* monoclinic Fe3Ni7 [C2/m, monoclinic]: MEAM (force field) volume 11 Å³/atom
* triclinic C18H16N2O4 [P-1, triclinic], under 3 GPa: rVV10 volume 8 Å³/atom; vs measured: C18H16N2O4 (P-1) at ambient pressure: volume = 9.92 Å³/atom (293 K, diffraction)
* cubic AuBiAs [P213, cubic]: PET-OMAD-S (machine-learned potential) volume 24 Å³/atom
* cubic CaSc2O4 [Fd-3m, cubic]: LDA volume 13 Å³/atom; vs measured: CaSc2O4 (Pnma): volume = 12.20 Å³/atom (diffraction)
* tetragonal Zr2NbSi2 [P4/mbm, tetragonal], -1.2% [110] uniaxial strain: SG4 volume 17 Å³/atom
* monoclinic Rh2FeSe6 [C2/m, monoclinic]: PBEsol volume 18 Å³/atom
* orthorhombic InAl2Sb3 [Imm2, orthorhombic]: PBEsol volume 31 Å³/atom
* cubic In3S4 [P-43m, cubic]: HSE06 volume 28 Å³/atom; vs measured: In3S4 (Fd-3m): volume = 22.02 Å³/atom (diffraction)
* Nb5Sn [Cmmm]: PBEsol volume 18 Å³/atom
* MgZnSe2 [Pmn21]: r²SCAN volume 24 Å³/atom
* orthorhombic AlCo [Pnma, orthorhombic]: PET-OMat-S (machine-learned potential) volume 12 Å³/atom
* tetragonal Co3Ni [I4/mmm, tetragonal], -1% [110] uniaxial strain: r²SCAN volume 11 Å³/atom
* tetragonal ordered GaAs0.2Sb0.8 [I-4, tetragonal], -0.75% biaxial strain parallel to (110): HSE06 volume 27 Å³/atom
* cubic Cs2TlAlCl6 [Fm-3m, cubic], +0.75% biaxial strain parallel to (111): PBEsol volume 30 Å³/atom
* monoclinic Sb2As2Te3 [Pm, monoclinic], under 3 GPa: rev-vdW-DF2 volume 27 Å³/atom
* Ni5Au2Sn [I4/mmm]: SevenNet-0 (machine-learned potential) volume 14 Å³/atom